WMo [Cmmm] by r2SCAN => polycrystalline longitudinal sound velocity 5.765 km/s, transverse sound velocity v_t of the polycrystalline aggregate 3.119 km/s, θ_D^el 412.8 K
SrCaAsI [Pmm2] by PBEsol => computed bandgap 0.6 eV
SnOS [P4/nmm] by PBE (remark: doubtful: it includes the strain energy of another functional's geometry) => E_f -0.6 eV atom⁻¹
ZnBi₂Te₄, nanosheet, biaxial strain ε_∥ = +2.4% by PET-OMat-S (machine-learned potential) => energy difference ΔE with respect to the unstrained lattice 7.977 meV per atom, mean normal membrane stress (tension positive) 2.162 N/m
Se [Pm-3m], +3.6% biaxial strain in the (001) plane by PBE+SOC => volume 25 Å^3/atom; vs measured: unstrained Se (P21/c): volume 30.28 Å³/atom (diffraction)
PbMgS₂ [R3m] by rev-vdW-DF2 => cell length a 4.088 Å, lattice parameter c 23.34 Å, ρ_calc 4.360 g/cm^3, average distance from each atom to its closest neighbor 2.549 Å, shortest Pb nearest-neighbour distance 2.759 Å, distance from lead to the furthest atom in its first coordination sphere 2.759 Å
LiCu₂ [I4/mmm] by PBEsol (remark: doubtful) => ⟨v_F⟩ 8.035 10⁵ m/s
CaMgTa₂N₄ [I-4m2] by PET-OMat-S (machine-learned potential) => elastic stiffness c44 101.3 GPa
Ge3Si3N8 [Imm2], -1.5% biaxial strain in the (001) plane by PBEsol (remark: doubtful) => energy difference ΔE with respect to the unstrained lattice 7.100 meV per atom
tungsten disulphide [P6₃/mmc], uniaxial [1-100] strain of +3% by GFN1-xTB (tight binding) => volume 17 Å^3/atom; vs measured: unstrained WS2 (P63/mmc): volume 17.68 Å³/atom (diffraction)
lead scandium niobate [Amm2], uniaxial [100] strain of +1% by PBEsol => volume 14 Å^3/atom
SnPb₃CGe₃ [Cm] by r2SCAN => Pb-site bond distance averaged over the first neighbor shell 2.357 Å
NaTlSb₂S₄ [C2/m] by PBEsol => average distance from the S site to its 6 nearest neighbors 2.885 Å
Mn₃FeGe₄ [R3], external pressure of 4 GPa by PBE => volumetric strain -2.494 %
FePtPd2Ni4 [Pmm2], +1% biaxial strain in the (010) plane by PBEsol => electronic DOS in a window of about ±0.2 eV centered on the Fermi energy 1.133 states/eV per atom, spin polarization near E_F -53.40 %, maximum atom-resolved spin moment 2.921 Bohr magnetons, energy difference ΔE with respect to the unstrained lattice 1.960 meV per atom, direction-averaged in-plane stress σ_ip (positive for tension) 2.465 GPa
CuNbO₃ [R-3c] by MACE-MPA-0+D3(BJ) (machine-learned potential) => volume 11 Å^3/atom; vs measured: CuNbO3 (C2/m): volume 13.54 Å³/atom (diffraction)
ZnCoTe₂ [Pmmm] by PBEsol => E_f 0.1 eV atom⁻¹
Cd₆S₃Se₂Te [P31m] by PBE => directionally averaged hole effective mass (harmonic mean) 0.212 m_0, arithmetic mean of the Voigt and Reuss shear moduli 15.16 GPa, VRH Young's modulus 41.03 GPa, elastic stiffness c11 67.99 GPa, elastic stiffness c12 38.24 GPa
IrCoSi₄ [P4/mmm] by PBE => ρ_calc 7.100 g/cm^3, average distance from each atom to its closest neighbor 2.352 Å, cell length a 3.843 Å, lattice parameter c 5.756 Å, average distance from the Ir site to its 8 nearest neighbors 2.479 Å
manganese gallium nitride [P4/mmm], biaxial ε_∥ = -3%, (001) plane by MACE-MPA-0 (machine-learned potential) (remark: not the ground state) => volume 11 Å^3/atom; vs measured: unstrained Mn3GaN (Pm-3m): volume 11.85 Å³/atom (diffraction)
yttrium sesquitelluride, nanosheet by PBE => average distance from each atom to its closest neighbor 3.035 Å, thickness excluding van der Waals radii 7.173 Å, cell length a 4.391 Å, Te-site bond distance averaged over the first neighbor shell 3.110 Å
BiSb₃Se₆ [R3m], strained +1.5% in shear between [1-100] and [0001] by PBE+D3 => energy difference ΔE with respect to the unstrained lattice 0.415 meV per atom, shear stress τ 0.327 GPa
CrMnO₃F₂ [Cmcm] by PBE+U => maximum atom-resolved spin moment 4.600 Bohr magnetons
Co₃Ag [Pmmm], biaxial ε_∥ = +1.5%, (001) plane by PBEsol (remark: doubtful) => energy difference ΔE with respect to the unstrained lattice 4.616 meV per atom
nickel [Fm-3m] by r2SCAN => volume 11 Å^3/atom; vs measured: volume 10.94 Å³/atom (293 K, diffraction)
brookite (titania), biaxial ε_∥ = -1.5%, (001) plane by GFN1-xTB (tight binding) => energy difference ΔE with respect to the unstrained lattice 3.795 meV per atom, direction-averaged in-plane stress σ_ip (positive for tension) -4.257 GPa
Ge₁₅Si [Pm] by PBE0 => computed E_g (direct) 1.307 eV
CuScW₂O₈ [P2] by PBE => E_f -2.2 eV atom⁻¹
SrCaSTe [R3m], uniaxial [0001] strain of +2% by PBE => energy difference ΔE with respect to the unstrained lattice 1.976 meV per atom, uniaxial normal stress (compression negative) 1.157 GPa
ferroelectric orthorhombic zirconium dioxide, biaxial ε_∥ = +1%, (001) plane by PBEsol => directionally averaged hole effective mass (harmonic mean) 1.897 m_0, energy difference ΔE with respect to the unstrained lattice 3.001 meV per atom, direction-averaged in-plane stress σ_ip (positive for tension) 4.196 GPa
TiHf₂NbSi₄ [Pmmm] by PBE => volume 17 Å^3/atom
InAlSb₂ [R3m], external pressure of 1.5 GPa by PBEsol => computed E_g (direct) 0.322 eV